Calculated properties

HgZn3S4 in Pm, at 1.5 GPa by PBEsol (remark: without LO-TO splitting) => highest-frequency Γ mode without LO–TO splitting 350 1/cm
SnGe₂SiO₈ in P2/m by r2SCAN => electron effective mass 0.28 mₑ
HfZrTe₂Se₂, atomically thin sheet, in-plane εxx = εyy = +1.6% by WC => average in-plane stress (tensile positive) 1.145 N/m
Li₂CdZnF₆ in R3 by PBE => electron effective mass 0.54 mₑ
Sb2SSeI2 in P21/m, -2.4% uniaxial strain along [001], other dimensions held by PBE+D3(BJ) => electron effective mass 0.37 mₑ
ordered Hf₁.₅Zr₀.₅N in Amm2 by SevenNet-l3i5 (machine-learned potential) => GH 57.36 GPa, aggregate Young's modulus Y (VRH) 155.2 GPa
Co₂Pd₂SiGe in P3m1, uniaxially strained by -2.25% along [0001], zero transverse strain by PBEsol => mean nearest-neighbour distance 2.383 Å, distance from silicon to the closest atom in its first coordination shell 2.316 Å, longest Si–neighbour distance in the first coordination sphere 2.316 Å
LuFe₆Ge₃Si₃ in P6̄m2, FM ordering by r2SCAN => magnetization M 0.92 μ_B/atom
Pd₄B₃ in C2/c by SevenNet-0 (machine-learned potential) => E_f -0.10 eV per atom
otavite (CdCO3) in R-3c by PBEsol => electron effective mass 0.56 mₑ
Al₄B₄N₇As in Pmm2 by r2SCAN+rVV10 => hole conductivity effective mass (directional harmonic mean) 0.379 mₑ
ordered In₀.₈Al₀.₂As in R3m, applied [0001]–[11̄00] shear of +3% by vdW-DF-C09 (remark: doubtful: the gap is so narrow that the bands may be crossed or inverted) => calculated Eg (direct) 0.029 eV
MnFe₄ in I4/mmm, -1% (001) biaxial strain by PBE (remark: doubtful) => magnetization M 1.35 μ_B/atom
Y₄CdAs₄S in R3m, uniaxially strained by +2% along [0001], zero transverse strain by PBE => hole conductivity effective mass (directional harmonic mean) 1.742 mₑ, energy relative to the unstrained structure 2.671 meV per atom, axial stress under uniaxial loading (tensile positive) 1.396 GPa
TaMo₃S₈ in P6̄m2, +3% [0001] uniaxial strain by r2SCAN+D3(BJ) => average DOS within approximately ±0.4 eV of the Fermi level 0.165 states/eV per atom, energy relative to the unstrained structure 2.334 meV per atom, axial stress under uniaxial loading (tensile positive) 1.223 GPa
alpha-WO₃ in P4/ncc, +1.2% (001) biaxial strain by PBE0@PBE => calculated band gap Eg 3.15 eV [expt.: unstrained WO3 (P21/c): band gap 2.6 eV]
4H-SiC in P63mc, +1.5% biaxial strain in the (0001) plane by GFN1-xTB (tight binding) => calculated band gap Eg 2.43 eV [expt.: unstrained SiC (4H, P63mc): band gap 3.23 eV (approximate)]
ordered In₀.₇₅Ga₀.₂₅P in P4̄3m, uniaxially strained by -3.6% along [110], zero transverse strain by PBE0@PBE => calculated band gap Eg 2.34 eV [expt.: In0.75Ga0.25P (P63mc): band gap 1.6 eV (nanostructure, 10 K, photoluminescence assigned to band-to-band emission)]
BiSe₂ in P6₃/mmc by PBE+D3(BJ) => volume per atom 26.8 Å³ per atom
MnCoNi₂B₂ in Fmm2 by PBEsol => volume per atom 8.6 Å³ per atom
1T-SnSe₂ in P3̄m1, -1% (0001) biaxial strain by HSE06@PBE => calculated band gap Eg 0.99 eV [expt.: unstrained SnSe2 (1T layered hexagonal (trigonal), P-3m1): band gap 1.0 eV (optical absorption)]
Ga₅PAs₃Sb in R3m by PBEsol (remark: without LO-TO splitting) => highest-frequency Γ mode without LO–TO splitting 344 1/cm
BN in Fmm2, -1% uniaxial strain along [010] by vdW-DF-cx (remark: without LO-TO splitting) => highest-frequency Γ mode without LO–TO splitting 1388 1/cm [expt.: unstrained BN (hexagonal, AA' stacking, P63/mmc): highest zone-centre phonon 1367 cm⁻¹ (infrared spectroscopy)]
InGaO₃ in R3c, -0.8% (0001) biaxial strain by PBEsol => a-axis length 5.219 Å, c lattice constant 13.90 Å, ρ 7.066 g/cm³, mean nearest-neighbour distance 1.971 Å, distance from indium to the closest atom in its first coordination shell 2.106 Å, longest In–neighbour distance in the first coordination sphere 2.244 Å